First-principles data

Calculations on ordered Ba₀.₅Ca₀.₅Ge₂ (#191) with PBEsol yield a magnetic moment of 0.00 μB/atom.
Calculations on Sr₂NF (#166) with r2SCAN+rVV10 yield an average volume per atom of 18.5 Å³ per atom.
Calculations on CsCu₂Se₂ (#25) (wavelength: 633, thickness: 10) with r2SCAN, from the optical spectrum yield a conduction-electron plasma energy of 3.08 eV.
With r2SCAN, we obtain for CsTaO₂F₂ (#189) a formation energy per atom of -3.27 eV per atom.
With PBEsol, at 300 K with vibrations, we obtain for ThOsPO (#129) a vibrationally corrected PBEsol equilibrium volume at 300 K of 16.04 Å³ per atom.
With r2SCAN, we obtain for BiInO3 (Pna21) an average electron effective mass of 1.20 mₑ.
With r2SCAN+rVV10, we obtain for NaAcSb₂S (#129) an average volume per atom of 26.9 Å³ per atom.
With r2SCAN, we obtain for BaZrN₂ (#129) a crystal density of 5.83 g/cm³, an energy relative to competing phases of -136 meV/atom and an atomization energy per atom of 5.86 eV per atom.
With HSE06, we obtain for CaLu₂O₄ (#62) a theoretical minimum direct energy gap of 5.35 eV.
Calculations on RbCaCl₃ (#221) with the Bethe-Salpeter equation (on r2SCAN's bands) yield a lowest singlet exciton binding energy from the Bethe–Salpeter equation of 1.047 eV and a splitting between the lowest singlet and the first non-dark singlet of 37 meV.
Calculations on LiAgGa₂S₄ (#82) with r2SCAN yield a magnetic moment of 0.00 μB/atom.
With r2SCAN, we obtain for MgPt (P213) a magnetic moment of 0.00 μB/atom.
Calculations on Ba₄BN₃H₂ (#164) with HSE06 yield a theoretical minimum direct energy gap of 2.59 eV, a crystal density of 4.46 g/cm³ and an energy relative to competing phases of 58 meV/atom.
With PBEsol, we obtain for BaCu₂Al₂ (#139) (wavelength: 555, thickness: 10) a yellowness (b*) of 1, a CIELAB chroma of 1, a solar-weighted absorptance of a planar surface of 34 %, a luminous transmittance in daylight (10 nm film) of 26 %, an energy width of the hyperbolic regime of 0.00 eV and a 555 nm reflectivity contrast between light polarizations of 12 points.
With r2SCAN, we obtain for C49 TiSi2 (Cmcm) a formation energy per atom of -0.55 eV per atom. Measurements on TiSi2 (Fddd) find a formation enthalpy of -170 kJ/mol (give or take 0.029, by high-temperature calorimetry).
Calculations on Sr₂RuRh₄B₄ (#69) with PBEsol yield a crystal density of 7.89 g/cm³ and a total DOS at the Fermi energy of 0.41 per eV per atom.
With a learned potential, Reuss's bound at 300 K, on a structure that the potential relaxed and DFT didn't, we obtain for LaCo₅P₃ (#63) a K_R (300 K, MLIP) of 176.7 GPa.
Calculations on Ba₂SrHg₂ (#127) with r2SCAN yield a largest atomic magnetic moment of 0.11 μ_B, a saturation magnetization of 0.04 T and a spin polarization ratio at the Fermi energy (absolute value) of 12 %.
Calculations on BiAlF₆ (#225) with r2SCAN yield a formation energy per atom of -3.17 eV per atom.
Calculations on NaBaAlH₆ (#216) with r2SCAN yield a static relative permittivity of 13.5.
With r2SCAN, we obtain for Li₂O (#186) a crystal density of 2.00 g/cm³, an energy relative to competing phases of 122 meV/atom and an atomization energy per atom of 3.86 eV per atom. As measured, Li2O (Fm-3m) has a density of 2.013 g/cm³ (given as specific gravity). As measured, Li2O (cubic, Fm-3m) has a cohesive energy of 4.04 eV per atom (atomization enthalpy at 298 K, thermochemical cycle).
With r2SCAN+D4, we obtain for H₃IO₃·H₂O (#4) a magnetic moment of 0.00 μB/atom.
With anisotropic Eliashberg theory in PBEsol, we obtain for ScBeSiAs (#129) a T_c (aniso. Eliashberg) of 0.0 K.
Calculations on Th2SbAsN2 (P-4m2) with r2SCAN+rVV10 yield a crystal density of 8.61 g/cm³, an energy relative to competing phases of -1 meV/atom, an atomization energy per atom of 6.22 eV per atom and a total DOS at the Fermi energy of 0.14 per eV per atom.
Calculations on BaIn₂Al₂ (#139) with r2SCAN yield a formation energy per atom of -0.36 eV per atom.
Calculations on La₆ZnIn (#123) with r2SCAN+rVV10 yield a crystal density of 6.83 g/cm³, an atomization energy per atom of 3.95 eV per atom and a total DOS at the Fermi energy of 1.198 per eV per atom.
With r2SCAN, we obtain for Ca2MgTl3 (P4/mmm) an average volume per atom of 26.8 Å³ per atom.
With BEEF-vdW, we obtain for Yb₂CdPb (#123) a crystal density of 9.39 g/cm³ and a total DOS at the Fermi energy of 0.64 per eV per atom.
Calculations on ordered CsI₁.₅Br₀.₅ (#12) with HSE06 yield a theoretical minimum direct energy gap of 2.56 eV.
Calculations on CsB(OH)₄·2H₂O (#5) with r2SCAN yield an average volume per atom of 9.6 Å³ per atom.
With HSE06, we obtain for PbBrCl3 (P21/c) a theoretical band gap E_g of 3.17 eV.
With a learned potential, Reuss's bound at 300 K, on a structure that the potential relaxed and DFT didn't, we obtain for Zr₅Si₃C (#193) a K_R (300 K, MLIP) of 147.4 GPa.